Calculated properties

We ran r2SCAN on Sc2S3 [Fddd] (+2.4% biaxial strain in the (001) plane, other dimensions held) and found that its hole conductivity effective mass (directional harmonic mean) is 0.469 m_e, its strain energy is 10.62 meV atom⁻¹ and its mean in-plane stress σ∥ (positive = tensile) is 3.147 GPa. When orthorhombic ordered Cs0.5Rb0.5Hg2As [Pmm2] is calculated with SG4, the compression modulus is 19 GPa. When tetragonal ordered K0.5Na0.5AlGe [P4mm] is calculated with PET-OMAD-S (machine-learned potential), the ΔEf is -0.20 eV per atom. When tetragonal Pd8Te [I4/mmm] (+2.25% axial strain in the [110] direction) is calculated with r2SCAN, the cell length a is 8.348 Å, the c lattice constant is 4.048 Å, the mass density is 11.54 g/cm³, the average distance from each atom to its closest neighbor is 2.766 Å, the d_min(Pd–first shell) is 2.758 Å and the maximum distance from Pd to its first-shell neighbors is 2.879 Å. We ran HSE06 on monoclinic C5Cl3MnO5Sn [P21/c] (under biaxial strain of +1% in the (001) plane) and found that its calculated bandgap energy is 4.68 eV. When tetragonal AgHgRbSe2 [I-4m2] is calculated with PBEsol, the compression modulus is 28 GPa. When L10 FePt is calculated with SCAN, the density of states N(E) averaged over approximately EF ± 0.2 eV is 0.584 states/eV per atom, the ⟨vF⟩ is 5.646 10⁵ m/s, the spin polarization P close to the Fermi level is -51.02 % and the largest on-site spin moment is 3.214 μ_B. Experimentally, it has an ordered moment of 2.8 μB (for Fe, by neutron diffraction, on a bulk sample). When SrPb2SnTe3S [Pm] (on the lattice of CaPb2SnTe3S) is calculated with HSE06, the conduction-band effective mass is 0.28 m_e. When FePt2Ni [Pmmm] is calculated with PBEsol, the orbital part of the moment on the most strongly magnetic element is 0.073 μ_B. We ran PBEsol on trigonal F6MnZn [P312] and found that its C44 is 43.56 GPa, its largest on-site spin moment is 2.695 μ_B, its MCA energy (positive for easy-axis anisotropy) is -0.009 meV atom⁻¹, its Ku is -0.122 MJ/m³, its Voigt-Reuss-Hill Poisson ratio ν_VRH is 0.288 and its polycrystalline longitudinal sound velocity is 5.183 km s⁻¹. When rhombohedral Ni2Si3W [R3m] is calculated with PET-OMat-S (machine-learned potential), the ΔEf is -0.14 eV per atom. When monoclinic Cd6S2Se3Te [Pm] is calculated with r2SCAN, the hole conductivity effective mass (directional harmonic mean) is 0.304 m_e. We ran MACE-MPA-0 (machine-learned potential) on monoclinic NbO8ScTaY [P2] (+3% axial strain in the [100] direction) and found that its strain energy is 5.481 meV atom⁻¹ and its uniaxial stress (tension positive) is 4.867 GPa. When trigonal MoReS4 [P-3m1] (P = 1.5 GPa) is calculated with r2SCAN, the density of states N(E) averaged over approximately EF ± 0.4 eV is 0.516 states/eV per atom. We ran r2SCAN on Ba2CaO3 [P-3m1] and found that its ΔEf is -2.87 eV per atom. We ran PBEsol on Ir2ZnAl [P42/mmc] (remark: doubtful) and found that its density of states N(E) averaged over approximately EF ± 0.4 eV is 0.289 states/eV per atom.